tetragonal Ba2HfZrO6 in P4/mmm, #123 was studied in PET-MAD-S 1.6 (machine-learned potential), where its V/N equals 15 Å^3/atom.
trigonal Cd6S3TeSe2 in P31m, #157 was studied in PET-OMat-S+D3(BJ) (machine-learned potential), where its V/N equals 28 Å^3/atom.
Within MACE-MPA-0 (machine-learned potential), monoclinic Ga4PAs2Sb in Pm, #6 is found to have a V/N of 24 Å^3/atom.
tetragonal FeCoTe2 in P-4m2, #115 was studied in rev-vdW-DF2, where its V/N equals 21 Å^3/atom.
Within PBEsol, 9R-ZnS is found to have a V/N of 19 Å^3/atom. In experiments on ZnS (8-layer polytype, P63mc), the volume is 19.71 Å³/atom (diffraction).
Ta2AsPO10 in C2 was studied in MACE-MPA-0 (machine-learned potential), where its V/N equals 14 Å^3/atom.
Within PBE+D3(BJ), rhombohedral BiSbS3 in R3m, #160 is found to have a V/N of 25 Å^3/atom.
Within rev-vdW-DF2, monoclinic Zr2TiSe6 in C2/m, #12 is found to have a V/N of 24 Å^3/atom.
Within PBEsol, monoclinic Ru5Rh in C2/m, #12 is found to have a V/N of 13 Å^3/atom.
MgAl in R-3m was studied in PBE, where its V/N equals 20 Å^3/atom.
hawleyite (CdS) was studied in SCAN, where its V/N equals 25 Å^3/atom. Measurements on CdS (F-43m) find a volume of 24.81 Å³/atom (diffraction).
Within PET-OMAD-S (machine-learned potential), rhombohedral Li4Ag2PbBi in R3m, #160 is found to have a V/N of 19 Å^3/atom.
monoclinic ordered Sn0.375Si0.625 in Cm, #8 was studied in SCAN, where its V/N equals 25 Å^3/atom.
Within r²SCAN+rVV10, hexagonal ordered Ge0.5Si0.5C in P-6m2, #187 is found to have a V/N of 15 Å^3/atom.
Within PBEsol, orthorhombic ordered Si0.5Sn0.5 in Imm2, #44 is found to have a V/N of 27 Å^3/atom.
orthorhombic ordered W0.5Mo0.5S2 in Pmmn, #59 was studied in PBE+D3(BJ), where its V/N equals 17 Å^3/atom.